Computed values

C14 Fe₂Zr by r²SCAN → volume 15.0 Å³/atom [experimental value: Fe2Zr (Fd-3m): volume 14.83 Å³/atom (diffraction)]
NiSbAs (Pmn2₁) by r²SCAN → volume 18.6 Å³/atom
IrSc₂Na₃O₆ (C2/m) by r²SCAN → volume 11.3 Å³/atom
CdLi₂SiS₄ (Pmn2₁) by HSE06 → volume 20.7 Å³/atom
FeSbS (P2₁/c) by r2SCAN+rVV10 → volume 16.3 Å³/atom [experimental value: volume 16.59 Å³/atom (diffraction)]
Ga₃Au₄Ca₂ (C2/m) by r²SCAN → volume 19.7 Å³/atom
CoH₆C₄O₆ (P2₁/c) by r2SCAN+rVV10 → volume 8.6 Å³/atom [experimental value: volume 10.01 Å³/atom (298 K, diffraction)]
Lu₂CuS₂O₁₄Te₂ (P1̄) by r2SCAN+rVV10 → volume 13.7 Å³/atom [experimental value: volume 13.99 Å³/atom (298 K, diffraction)]
In₃Te₂ (R3̄m) by r²SCAN → volume 30.9 Å³/atom
cubic perovskite NiCaH₃ by r²SCAN → volume 8.6 Å³/atom [experimental value: volume 8.96 Å³/atom (diffraction)]
CeLi₂N₂ (P3̄m1) by r²SCAN → volume 12.0 Å³/atom
Ti5In4Ga (P4/mmm) by r²SCAN → volume 18.4 Å³/atom